Task: estimate the GGA-PBEsol result for a neutral missing P atom in Cu1 K2 P1 (space group Cmcm) (periodic cell with 32 atoms) (remark: doubtful: the moment doesn't fit the electron count, so bands are partly filled on this k-mesh).
Answer: cell spin magnetic moment 0.614 μ_B and highest spin magnetic moment among all atomic sites 0.024 μ_B

Q: What does rigid-ion Morse (force field) give for pyrochlore Sc2Ge2O7?
A: The atomic volume is 10 Å³/atom.

Task: estimate the r²SCAN result for Ga3 Pt1 Zr4 (space group Pmm2).
Answer: density of states within about 0.4 eV of the Fermi energy 0.624 states/eV per atom

Task: estimate the LDA result for substitutional Cl on the S site (site 3 of 3) in Ca6 S5 (space group C2/m) (1 of 15 replaced) (remark: doubtful: it includes the strain energy of another functional's geometry).
Answer: energy of substitution 0.5 eV

Task: estimate the PET-MAD-S 1.6 (machine-learned potential) result for Ga3 Ge2 Ir1 Sc1 Y2 (space group Amm2).
Answer: E_f -0.9 eV atom⁻¹

Q: What does vdW-DF3-opt1 give for TlCl (space group Fm-3m)?
A: The calculated maximum gap around the Fermi energy is 2.299 eV and the calculated electronic gap between occupied and empty levels is 2.299 eV.
Measurements on TlCl (Pm-3m) find a band gap of 3.2 eV (single crystal, luminescence excitation spectra).

Q: What does HSE06 give for the (100) surface of ordered GaAs0.8Sb0.2 (space group I-4m2) (film 8.1 angstroms in thickness)?
A: The γ_surf is 0.6 J/m^2.

Task: estimate the GGA-PBEsol result for substitutional Gd on the Sc site in hexagonal delafossite ScCuO2 (1 of 8 replaced).
Answer: energy of substitution 0.8 eV

Q: What does r2SCAN+rVV10 give for the (110) surface of Al3 Mn4 Ta1 (space group P4/mmm) (film 4.2 angstroms in thickness)?
A: The highest spin magnetic moment among all atomic sites is 3.939 μ_B.

Task: estimate the LDA result for Hf2 Nb1 Te6 (space group C2/m).
Answer: density of states within about 0.4 eV of the Fermi energy 0.512 states/eV per atom

Task: estimate the PET-MAD-S 1.6 (machine-learned potential) result for the (110) surface of Cl6 Fr2 Ni1 (space group Fm-3m) (film 3.6 angstroms in thickness).
Answer: γ_surf 0.2 J/m^2

Q: What does LDA give for the (100) surface of NaAg2AsO4 (space group I-42m) (12.3 Å film)?
A: The valence band maximum below the vacuum level is 6.0 eV.

Task: estimate the r²SCAN result for the (11-20) surface of Al1 Co1 (space group P3m1) (film 4.0 angstroms in thickness).
Answer: calculated band gap Eg 0.0 eV
In the lab, bulk Al1 Co1 (Pm-3m) shows a band gap of 0 eV (metallic, no gap).

Task: estimate the r²SCAN result for the (110) surface of Bi3 Cu1 O6 (space group P2/m) (film 6.3 angstroms in thickness).
Answer: valence band maximum below the vacuum level 5.3 eV

Task: estimate the r²SCAN result for a neutral Nb vacancy in Ta3Nb2VC6 (space group C2/m) (36-atom cell, from the pure elements).
Answer: formation energy 4.0 eV

Task: estimate the GGA-PBEsol result for Cu1 Ru2 Ti3 (space group P4/mmm).
Answer: density of states within about 0.4 eV of the Fermi energy 0.674 states/eV per atom